r2SCAN meta-GGA run on In3V2Nb (C2/m, #12) finished: volume per atom = 18 Å³ per atom
DFT-LDA run on Cr2In (I4/mmm) finished: volume per atom = 14 Å³ per atom
DFT (PBEsol) run on AlB3P3As (Pm, #6) finished: volume per atom = 14 Å³ per atom
MS-PBEl run on ordered Mg0.5Cd0.25Hg0.25Se (I-42m, #121) finished: volume per atom = 28 Å³ per atom
r2SCAN meta-GGA run on omega-Ti, uniaxially strained by -1.5% along [0001] finished: volume per atom = 17 Å³ per atom [expt.: unstrained Ti (P63/mmc): volume 17.64 Å³/atom (diffraction)]
PET-OMAD-S (machine-learned potential) run on Ir2Ni (Immm) finished: volume per atom = 13 Å³ per atom
PET-OMat-S (machine-learned potential) run on ZrMn2Ti3Nb3Au3 (Cmm2) finished: volume per atom = 17 Å³ per atom
HSE06 hybrid DFT run on ordered Hg0.8Zn0.2S0.8Se0.2 (R3m, #160) finished: volume per atom = 25 Å³ per atom
BEEF-vdW run on TiCrN2 (P4/mmm) finished: volume per atom = 9 Å³ per atom
vdW-DF3-opt1 run on NbAlSrBaO6 (F-43m, #216) finished: volume per atom = 12 Å³ per atom
DFT (PBEsol) run on YScIn2N4 (P4/mmm), +1.2% biaxial strain in the (001) plane finished: volume per atom = 13 Å³ per atom
r2SCANh run on Ag2SrTe2 (P-3m1, #164) finished: volume per atom = 29 Å³ per atom